Computed values

At the HSE06 level, MnFeScO4 [Imma, #74] shows a calculated minimum vertical gap between the valence and conduction bands of 2.33 eV and a density of 4.49 g/cc. In experiments on KBe2(BO3)F2 (R32), the optical gap is 8.45 eV (UV absorption edge). According to HSE06, KBe2(BO3)F2 [R-3c] has a calculated minimum vertical gap between the valence and conduction bands of 8.39 eV. At the HSE06 level, LuGeTaO6 [P312, #149] shows a calculated minimum vertical gap between the valence and conduction bands of 5.22 eV, a density of 8.16 g/cc and a signed distance to the hull of all other phases (positive above) of 55 meV/atom. At the HSE06 level, Ar2NaIF6 [Fm-3m] shows a calculated minimum vertical gap between the valence and conduction bands of 5.40 eV.